First-principles data

AgGaTe2 (R3m), neutral Te-on-Ga antisite, 28-atom cell
functional: optB88-vdW
remark: doubtful: the average over energy may be far from the value at the Fermi level itself, and can even change the other way
N(E) within ~0.4 eV of EF: 0.252 states/eV per atom

RuB2 (ruthenium diboride), slab model of the (110) surface, about 7 Å thick, with P for the outermost B
functional: DFT-LDA
N(E) within ~0.2 eV of EF: 0.463 states/eV per atom

LuTaO4 (lutetium tantalate) (C2/m), substitutional N on the O site (next to 1 Lu and 2 Ta), 1 in 24
functional: TPSSh
calculated energy of the lowest unoccupied state relative to the highest occupied state: 1.886 eV
net μ_spin per cell: 1 μB
largest atomic spin magnetic moment: 0.528 μB

SrPb4Se5 (strontium lead selenide) (Immm), (010)-oriented surface, 6.1 Å film
functional: HSE
calculated lowest direct bandgap: 1.847 eV

K4Si2As3P (Cm)
functional: GGA-PBEsol
B0: 24 GPa

intermetallic MgScPt (Pnma), (001)-oriented surface, 12.4 Å film
functional: HISS
WF: 3.37 eV

SrCa4O5 (strontium calcium oxide) (C2/m), substitutional P on the O site (next to 4 Ca and 2 Sr), 1 in 15
functional: HSE
calculated largest eigenvalue gap in the neighborhood of the Fermi level: 2.064 eV
calculated energy of the lowest unoccupied state relative to the highest occupied state: 1.211 eV
net μ_spin per cell: 1 μB
largest atomic spin magnetic moment: 0.565 μB

CoI3 (cobalt iodide) (R-3)
functional: r²SCAN
electron effective mass: 2.11 m_0

HfTiNi2Si2 (R3m), (11-20) surface, 9.9 Å film
functional: DFT-LDA
WF: 4.30 eV

LaHI2, sheet
functional: GGA-PBEsol
IP: 6.38 eV

intermetallic AuCu2Zn (Pmm2), substitutional Ga on the Zn site, 1 in 8
functional: vdW-DF2
remark: doubtful: it includes the strain energy of another functional's geometry
energy of substitution: 0.32 eV

Hf4GaGeC2 (P-6m2), (11-20)-oriented surface, 8.2 Å film
functional: HISS
remark: doubtful: it includes the strain energy of another functional's geometry
specific surface energy: 2.49 J/m²

CoTeMoO6 (P21212), two-dimensional crystal, 1 layer
functional: r²SCAN
remark: not the ground state; doubtful: it includes the strain energy of another functional's geometry
formation energy per atom: -1.54 eV atom⁻¹

AlB2N3 (P63/mcm), sheet, 2 layers
functional: DFT-LDA
calculated lowest direct bandgap: 3.397 eV

Cd3ZnSe3Te (R3m), neutral Se-on-Te antisite, 32-atom cell, from the pure elements
functional: DFT-LDA
remark: doubtful: it includes the strain energy of another functional's geometry
formation energy E_f: -0.39 eV

Mg4IrNiIn2 (P-6m2), Cd substituting for Mg (next to 3 In, 3 Ir, 4 Mg and 1 Ni), 1 in 16
functional: r²SCAN+SOC
remark: doubtful: it includes the strain energy of another functional's geometry
energy of substitution: 0.26 eV

C40 TaSi2 (P6422), (11-20) surface, 5.6 Å film
functional: HSEsol
calculated band gap Eg: 0.00 eV
lab value: bulk TaSi2 (P6422): band gap = 0 eV (a metal, no gap)

intermetallic HgCd2 (I4/mmm), (001)-oriented surface, 17.3 Å film
functional: HSE
remark: doubtful
N(E) within ~0.2 eV of EF: 0.365 states/eV per atom

SrGaP (strontium gallium phosphide) (Pnma), (010)-oriented surface, 9.1 Å film
functional: HSE
remark: doubtful: it includes the strain energy of another functional's geometry
specific surface energy: 0.84 J/m²

MgGaSnN3 (magnesium gallium tin nitride) (Cc), neutral Sn vacancy, 36-atom cell
functional: r²SCANh
calculated energy of the lowest unoccupied state relative to the highest occupied state: 0.965 eV
net μ_spin per cell: 4 μB
largest atomic spin magnetic moment: 0.702 μB

intermetallic Zr4GaAl (P4/mcc), substitutional Pb on the Ga site, 1 in 4
functional: r²SCAN
N(E) within ~0.4 eV of EF: 0.959 states/eV per atom

intermetallic TiAu4 (I4/m), (100)-oriented surface, 6.5 Å film
functional: r²SCAN
N(E) within ~0.2 eV of EF: 0.680 states/eV per atom

Cd2Zn2S3Se (R3m), substitutional Sb on the Cd site (site 1 of 2), 1 in 8
functional: r²SCAN+rVV10
net μ_spin per cell: 0.926 μB
largest atomic spin magnetic moment: 0.276 μB

VPdTe4 (vanadium palladium telluride) (Cm), two-dimensional crystal, 2 layers
functional: rVV10
mean NN distance: 2.693 Å
geometric thickness (center to center of the outermost atoms): 10.23 Å
average interlayer spacing: 6.453 Å

Sr3Fe2SnO9 (P-3m1)
functional: DFT-LDA
N(E) within ~0.4 eV of EF: 0.305 states/eV per atom
spin polarization near the Fermi level: -25.60 %
largest atomic spin magnetic moment: 2.676 μB

H2MnAsO5 (C2/c), neutral interstitial Li, 36-atom cell
functional: CAM-B3LYP
remark: not the ground state; doubtful
calculated largest eigenvalue gap in the neighborhood of the Fermi level: 3.426 eV

rhombohedral Al4C3 (R-3m), S substituting for C (6-fold site), 1 in 21
functional: rev-vdW-DF2
remark: doubtful: it includes the strain energy of another functional's geometry
energy of substitution: 1.19 eV

NaPSe3 (P-1)
functional: r²SCAN
average volume per atom: 26.8 Å³ per atom

intermetallic Hf3In (P63/mmc)
functional: TM
average volume per atom: 21.2 Å³ per atom

InGa2P3 (P2), neutral P vacancy (next to 3 Ga and 1 In), 24-atom cell
functional: GGA-PBEsol
remark: doubtful
net μ_spin per cell: 0.333 μB
largest atomic spin magnetic moment: 0.039 μB

Ta3NbMo4 (P4/mmm)
functional: r²SCAN+SOC
N(E) within ~0.4 eV of EF: 0.699 states/eV per atom

intermetallic MgNbPt2 (P4/mmm), neutral Nb-on-Mg antisite, 32-atom cell, from the pure elements
functional: HSE
remark: doubtful: it includes the strain energy of another functional's geometry
formation energy E_f: 1.71 eV